revTPSS run on Pb2SeTe (space group R-3m, #166) finished: computed energy gap = 0.53 eV [expt.: PbSe0.5Te0.5 (alloy, Fm-3m): band gap = 0.3 eV (300 K, optical gap)]
LDA run on C54 titanium disilicide (space group Fddd, #70), (001) surface, 8.6 Å thick layer finished: electronic density of states near the Fermi level (within about 0.2 eV) = 0.780 states/eV per atom
PBE run on pyrite-type CdSe2, (001) surface, 10.1 Å thick layer finished: mean nearest-neighbour distance = 2.528 Å, slab thickness between the outermost nuclei = 8.414 Å, separation of the closest pair of atoms = 2.396 Å
r2SCAN run on Ni3Cu3Al2 (space group P-4m2) finished: electronic density of states near the Fermi level (within about 0.4 eV) = 0.361 states/eV per atom
r²SCAN+D3(BJ)-ATM run on Al5GaAs6 (space group P31m, #157), (10-10) surface, 6.1 Å thick layer finished: EA = 4.49 eV
PBE run on In2B (space group Pnnm, #58), (001) surface, 9.5 Å thick layer finished: electronic density of states near the Fermi level (within about 0.2 eV) = 0.425 states/eV per atom
PBEsol run on Nb2VCN2 (space group I4/mmm, #139), (110) surface, 4.3 Å thick layer finished: electronic density of states near the Fermi level (within about 0.2 eV) = 0.637 states/eV per atom
PET-MAD-S 1.6+D3(BJ) (machine-learned potential) run on Al3GaP2As2 (space group Fmm2, #42) finished: heat of formation = -0.61 eV atom⁻¹
rVV10 run on Ti3Sn (space group Cmcm, #63), (001) surface, 9.4 Å thick layer finished: computed energy gap = 0.00 eV
WC run on alpha-Sn (space group Fd-3m), (110) surface, 14.1 Å film, hydrogen-capped finished: EA = 4.33 eV
r²SCAN+rVV10 run on Cd4MnS5 (space group Cm, #8), V_Cd^{0} (site 4 of 4), supercell size: 30 atoms (remark: doubtful: the moment doesn't fit the electron count, so bands are partly filled on this k-mesh) finished: total magnetization of the cell = 13.45 μ_B, maximum site-projected spin moment = 4.253 μ_B
r2SCAN run on BAlAsSb (space group R3m), (11-20) surface, 7.8 Å film (remark: doubtful: it includes the strain energy of another functional's geometry) finished: γ_surf = 0.85 J/m2
optB88-vdW run on C15 HfW2 (space group Fd-3m, #227) finished: electronic density of states near the Fermi level (within about 0.4 eV) = 0.464 states/eV per atom
PBE run on NiO (space group R-3m), neutral O vacancy, 28-atom cell finished: maximum site-projected spin moment = 1.351 μ_B
optB86b-vdW run on zinc-blende InP (space group F-43m), (110) surface, 12.6 Å film finished: EA = 4.38 eV [expt.: electron affinity = 4.38 eV (single crystal, (110) face, photoelectric threshold minus gap)]
PBE+D3(BJ) run on 1T-titanium(IV) selenide, two-dimensional crystal, 1 monolayer finished: electronic density of states near the Fermi level (within about 0.2 eV) = 0.306 states/eV per atom
r²SCAN+rVV10 run on wurtzite CdS (space group P63mc), (11-20) surface, 10.3 Å film finished: computed energy gap = 2.15 eV [expt.: bulk CdS (greenockite, P63mc): band gap = 2.4 eV]
r²SCAN+rVV10 run on SnBiSbTe4 (space group R3m, #160), two-dimensional crystal, layer count 2 (remark: doubtful) finished: IP = 4.84 eV
HSE06+D3(BJ) run on wurtzite ZnSe (space group P63mc), (10-10) surface, 10.3 Å film finished: computed energy gap = 2.85 eV [expt.: bulk ZnSe (wurtzite, P63mc): band gap = 2.8 eV (0 K, direct)]
PET-OMAD-S (machine-learned potential) run on La3Sc (space group Imm2, #44) finished: V/N = 30.6 Å³/atom
rSCAN run on SrMn2As2 (space group P-3m1, #164), ε_biaxial = -1.6%, strain plane (0001) in the ordered-cell basis finished: electronic density of states near the Fermi level (within about 0.4 eV) = 0.127 states/eV per atom, maximum site-projected spin moment = 4.025 μ_B [expt.: SrMn2As2 (P-3m1): ordered moment = 3.6 μB (for Mn, give or take 0.2, at 5 K, by neutron diffraction, on a single crystal)]
PBEsol run on MoGeSi (space group I4mm, #107), (110) surface, 6.9 Å thick layer finished: mean nearest-neighbour distance = 2.563 Å, slab thickness between the outermost nuclei = 4.832 Å, separation of the closest pair of atoms = 2.508 Å
PBEsol run on Cs4NaLi3Si2O8 (space group P1, #1) finished: computed energy gap = 3.35 eV
PBE+D3(BJ) run on Mo2S2SeTe (space group P3m1, #156), Te_Mo^{0} (next to 6 S), supercell size: 24 atoms finished: mean outward NN displacement Δr around the defect = 0.132 Å, displacement d_max of the most displaced host atom = 0.142 Å